Computed values

SnSi3 (space group Cmcm) | WC | computed band gap 0.18 eV
MgNbTi2 (space group P4/mmm) | HSE (remark: doubtful: it includes the strain energy of another functional's geometry) | formation enthalpy 0.12 eV atom⁻¹
geikielite (magnesium metatitanate), -3.6% [1-100] uniaxial strain | HSE | volume per atom 10.0 Å3/atom; vs expt.: unstrained MgTiO3 (R-3): volume = 10.26 Å³/atom (diffraction)
B20 NiSi (space group P213), +2.4% uniaxial strain along [111], other dimensions held | r²SCAN (remark: without LO-TO splitting) | ω_max(Γ) 374 1/cm; vs expt.: NiSi (Pnma): highest zone-centre phonon = 398 cm⁻¹ (film, Raman scattering at room temperature)
TlS3Cl (space group R3m) | GGA-PBEsol (remark: without LO-TO splitting) | ω_max(Γ) 539 1/cm
SiGe (space group Amm2) | GFN1-xTB (tight binding) | volume per atom 23.1 Å3/atom
Mo2V4N3 (space group C2) | HSE | electronic density of states near the Fermi level (within about 0.2 eV) 0.524 states/eV per atom | arithmetic mean of the Voigt and Reuss shear moduli 148.6 GPa | Hill Young's modulus EH 385.6 GPa | Voigt-Reuss-Hill Poisson ratio ν_VRH 0.298 | longitudinal acoustic velocity (polycrystalline average) 8.279 km/s | S-wave velocity of the polycrystalline material 4.444 km/s
MgZnO2 (space group P3m1), +2% biaxial strain in the (0001) plane, other dimensions held | TASK | computed band gap 3.06 eV; vs expt.: MgZnO2 (alloy, P63mc): band gap = 4.5 eV (film)
CuYOS (space group R-3m) | evGW0@r²SCAN | computed band gap 2.55 eV
HfNb2TaN4 (space group Pmm2) | PET-OMAD-S (machine-learned potential) | arithmetic mean of the Voigt and Reuss shear moduli 185.2 GPa | Hill Young's modulus EH 457.5 GPa | Voigt-Reuss-Hill Poisson ratio ν_VRH 0.235 | longitudinal acoustic velocity (polycrystalline average) 6.832 km/s | S-wave velocity of the polycrystalline material 4.020 km/s | elastic-constant Debye temperature TD 598.4 K
CdMgSe2 (space group I-42d) | BEEF-vdW | highest Γ-point phonon frequency of the simulation cell 267.7 1/cm
HfNi2Cu (space group P4/mmm) | MACE-MPA-0 (machine-learned potential) | compression modulus 153 GPa
chalcopyrite CuBSe2 (space group I-42d), biaxially strained by -1.5% in the (100) plane | GGA-PBEsol | frequency of the lowest Γ-point optical mode (negative values denote imaginary frequencies) 69.51 1/cm
ZrSn6 (space group Fm-3m), on the lattice of ZrIn6 | MS-PBEl (remark: doubtful: the k-mesh, or the interpolation on it, may be too coarse) | electronic density of states near the Fermi level (within about 0.2 eV) 0.642 states/eV per atom
Ni2SiO4 (nickel(II) orthosilicate) (space group Fd-3m) | TASK | maximum site-projected spin moment 1.679 μB; vs expt.: Ni2SiO4 (Pnma): ordered moment = 2.08 μB (for Ni, the larger of two sites' moments, at 2 K, by neutron diffraction, on a powder)
inverse Heusler CoFe2Si, (001) plane strained biaxially by +1.5%, remaining dimensions unchanged | PET-OMat-S (machine-learned potential) (remark: without LO-TO splitting) | ω_max(Γ) 301 1/cm
Al4P2AsSb (space group P-42m) | GFN1-xTB (tight binding) | volume per atom 22.2 Å3/atom
Sc3Te (space group Cmcm) | PET-OMAD-S (machine-learned potential) | volume per atom 22.8 Å3/atom
PdYP (space group P6_3/mmc), biaxially strained by +2% in the (0001) plane | r²SCAN+rVV10 | volume per atom 19.0 Å3/atom
V2ZrTiN4 (space group Cmmm) | LAK (remark: not the ground state; doubtful) | electronic density of states near the Fermi level (within about 0.2 eV) 0.665 states/eV per atom
YZn5 (space group P6/mmm) | TM | volume per atom 16.3 Å3/atom; vs expt.: volume = 17.00 Å³/atom (diffraction)
AlPt2Mg (space group I4/mmm) | HISS+SOC | computed band gap 0.00 eV
CdBeSe2 (space group Cm), biaxially strained by -2.25% in the (010) plane | mBEEF | strain energy per atom 9.651 meV atom⁻¹ | mean biaxial stress (tension positive) -2.964 GPa
TaTiGe2Si2 (space group C2/m) | MACE-MPA-0 (machine-learned potential) | frequency of the lowest Γ-point optical mode (negative values denote imaginary frequencies) 104.3 1/cm
AlGa5InAs7 (space group R3m) | r²SCAN0+SOC | computed minimum vertical band gap 1.912 eV
Pd2Au3Ni3 (space group C222) | r²SCAN+rVV10 | volume per atom 14.3 Å3/atom
Ti2Bi5O12 (space group C2/m) | BEEF-vdW | volume per atom 14.7 Å3/atom
Cu3InFe2S6 (space group C2) | HSE (remark: not the ground state) | maximum site-projected spin moment 3.821 μB
Zn2MgO3 (space group I4/mmm), biaxially strained by +0.75% in the (001) plane | r²SCAN | lattice parameter a 3.031 Å | unit-cell edge length c 12.65 Å | mass density 5.801 g cm⁻³ | average nearest-neighbor distance ⟨dNN⟩ 2.104 Å | minimum first-shell distance around Zn 2.117 Å | first-shell Zn bond distance (max.) 2.143 Å
C15 Co2Zr (space group Fd-3m), -1.6% [001] uniaxial strain | r²SCAN | ρ(300 K) 45.5 μΩ cm
In3As2 (space group R-3m) | GGA-PBEsol (remark: without LO-TO splitting) | ω_max(Γ) 146 1/cm
CoCaNaH6 (space group F-43m) | PET-OMat-S+D3(BJ) (machine-learned potential) | arithmetic mean of the Voigt and Reuss shear moduli 30.18 GPa | Hill Young's modulus EH 74.12 GPa | elastic stiffness coefficient c11 83.07 GPa | elastic stiffness coefficient c12 26.61 GPa | elastic stiffness coefficient c44 31.55 GPa | Voigt-Reuss-Hill Poisson ratio ν_VRH 0.228